DFT results

YInN<sub>2</sub> (P3m1, #156) by GGA-PBEsol (remark: doubtful) → hole effective mass m<sub>h</sub>* harmonically averaged over directions 1.687 m_e
Nb<sub>2</sub>VB<sub>6</sub> (R-3m, #166) by LDA (VWN) (remark: doubtful: it includes the strain energy of another functional's geometry) → excess enthalpy over a mechanical mixture of P6/mmm NbB<sub>2</sub> and P6/mmm VB<sub>2</sub> 33.06 meV/atom
CdHgTe<sub>2</sub> (P3m1, #156) by GGA-PBEsol (remark: without LO-TO splitting) → maximum zone-center phonon frequency (no LO-TO splitting) 143 cm⁻¹
1T-palladium ditelluride, at 2 GPa by SCAN → average volume per atom 23.3 Å3/atom; vs observed: PdTe2 (P-3m1) at ambient pressure: volume 23.90 Å³/atom (113 K, diffraction)